PET-OMat-S (machine-learned potential) run on GaNiTa in P-62m, -2% biaxial strain in the (0001) plane finished: cell volume per atom = 14.2 Å³ per atom
GGA-PBEsol run on Ca3La6BC2Pb3 in C2/m finished: cell volume per atom = 27.1 Å³ per atom
r²SCAN run on BiSn4Nb4Sb3 in I4mm finished: cell volume per atom = 22.2 Å³ per atom
SevenNet-0 (machine-learned potential) run on tungsten digermanide (WGe2) in P6222 finished: cell volume per atom = 15.4 Å³ per atom
r2SCAN+D3(BJ) run on NbW3S3Se5 in P3m1, at 2 GPa finished: cell volume per atom = 19.1 Å³ per atom
GGA-PBEsol run on Ga3PtY4 in Imm2, at 0.5 GPa finished: cell volume per atom = 22.6 Å³ per atom
r²SCAN run on Al2Fe7 in P-3m1 finished: cell volume per atom = 12.0 Å³ per atom
GGA-PBEsol run on Al8GaInAs4P6 in Pm finished: cell volume per atom = 21.8 Å³ per atom
EAM (force field) run on Co3FeTi12 in C2/m, -2% biaxial strain in the (001) plane finished: cell volume per atom = 15.6 Å³ per atom
vdW-DF-C09 run on Cu3In2Sb in Amm2 finished: cell volume per atom = 18.3 Å³ per atom
r²SCAN run on CuAg9 in C2/m, at 8 GPa finished: cell volume per atom = 15.7 Å³ per atom
optB86b-vdW run on Hf4Si2CN in P-3m1 finished: cell volume per atom = 15.1 Å³ per atom
LDA run on HgK4P2 in R-3m, +1% biaxial strain in the (11-20) plane finished: cell volume per atom = 33.5 Å³ per atom [experiment: unstrained HgK4P2 (R-3m): volume = 35.78 Å³/atom (diffraction)]
optB88-vdW run on AlW6Mo in R-3m finished: cell volume per atom = 15.9 Å³ per atom
PET-MAD-S 1.6 (machine-learned potential) run on AlZn5Sc6 in Cmmm finished: cell volume per atom = 18.7 Å³ per atom
r²SCAN run on PbMgSe2 in I-42d finished: cell volume per atom = 32.3 Å³ per atom
r²SCAN run on CrZr4N5 in R-3m finished: cell volume per atom = 11.4 Å³ per atom
GGA-PBEsol run on Hg2Mg3STe4 in R3m finished: cell volume per atom = 31.6 Å³ per atom
GGA-PBEsol run on AlRuCo3Ti3 in C2221 finished: cell volume per atom = 12.8 Å³ per atom
HISS run on La4AsS7 in P-4m2 finished: cell volume per atom = 22.7 Å³ per atom
LDA run on Al4NBi3 in Amm2, at 4 GPa finished: cell volume per atom = 20.1 Å³ per atom
r²SCAN run on HgNa in Pm-3m, at 4 GPa finished: cell volume per atom = 21.6 Å³ per atom [experiment: HgNa (Cmcm) at ambient pressure: volume = 25.26 Å³/atom (diffraction)]
r2SCAN-L run on AlFe2Si in P4/mmm finished: cell volume per atom = 10.8 Å³ per atom
SOGGA11 run on hafnium(IV) nitride (Hf3N4) in C2/m finished: cell volume per atom = 13.2 Å³ per atom [experiment: Hf3N4 (I-43d): volume = 10.75 Å³/atom (diffraction)]